First-principles data

## trigonal Mg$_{5}$Hg$_{3}$S$_{7}$Se in P3m1
PET-MAD-S 1.6 (machine-learned potential) results
volume: 24.4 Å³/atom

## trigonal ZrAs$_{2}$O$_{6}$F$_{2}$ in P-3m1, +2.4% uniaxial deformation along [0001]
LDA results
calculated band gap: 3.88 eV

## gamma′-trinickel aluminide, -1.6% uniaxial deformation along [111]
HSE06 results
density of states within about 0.2 eV of the Fermi level: 0.209 states/eV per atom
spin polarisation near the Fermi level: 15.44 %
largest spin moment on one atom: 0.556 μB
lab value: unstrained Ni3Al (cubic Cu3Au type (L1_2), Pm-3m): ordered moment = 0.075 μB (for Ni, magnetisation)

## trigonal Sr$_{2}$SeI$_{2}$ in P-3m1
PET-OMat-S+D3(BJ) (machine-learned potential) results
elastic constant C44: 7.86 GPa
Poisson's ratio (Hill average): 0.277

## tetragonal AlPu in P4/mmm
PBEsol+SOC results
density of states within about 0.4 eV of the Fermi level: 1.935 states/eV per atom
largest spin moment on one atom: 4.591 μB
largest orbital moment on one atom, in size: 1.706 μB

## trigonal Mo$_{2}$SnSe$_{8}$ in P-3m1
MACE-MPA-0 (machine-learned potential) results
remark: doubtful: it includes the strain energy of another functional's geometry
energy of formation: -0.04 eV/atom

## tetragonal TiHfPb$_{2}$O$_{6}$ in P4/mmm
r2SCAN results
hole mass (harmonic mean over directions): 0.467 m_e

## monoclinic MgSbTe$_{2}$Cl in C2/m
r2SCAN results
mean distance from the Cl site to its 2 nearest neighbours: 2.596 Å

## orthorhombic SnGeSeTe in Pmmm
r2SCAN-L results
calculated band gap: 0.00 eV

## AsS in C2/c, at 1.5 GPa
HSE06+D3 results
volume: 23.6 Å³/atom
lab value: AsS (C2/c) at ambient pressure: volume = 25.38 Å³/atom (diffraction)

## hexagonal ZnCaGe in P6$_{3}$/mmc
SevenNet-l3i5 (machine-learned potential) results
elastic constant C44: 20.70 GPa
Poisson's ratio (Hill average): 0.299
longitudinal speed of sound in a polycrystal: 4.353 km/s
transverse speed of sound in a polycrystal: 2.333 km/s
elastic Debye temperature: 276.1 K

## tetragonal CuBaPSe$_{4}$ in I-4
LAK results
mean electron mass: 1.41 m_e

## trigonal Hg$_{2}$Cd$_{2}$STe$_{3}$ in P3m1
rev-vdW-DF2 results
volume: 33.9 Å³/atom

## orthorhombic GaCr$_{3}$N in Cmcm, using the Ti$_{3}$GaN cell parameters
PBEsol results
remark: doubtful
mean distance to the nearest neighbour: 2.148 Å
mean distance from the Cr site to its 2 nearest neighbours: 2.020 Å

## orthorhombic Sn$_{3}$CoAgAu$_{7}$ in Imm2
PBEsol results
energy of formation: -0.01 eV/atom

## orthorhombic MoTa$_{2}$O$_{8}$ in Cmm2, +2.4% equibiaxial strain in (100)
MS2 results
hole mass (harmonic mean over directions): 2.551 m_e
energy relative to the unstrained cell: 15.71 meV/atom
mean in-plane stress, positive in tension: 7.465 GPa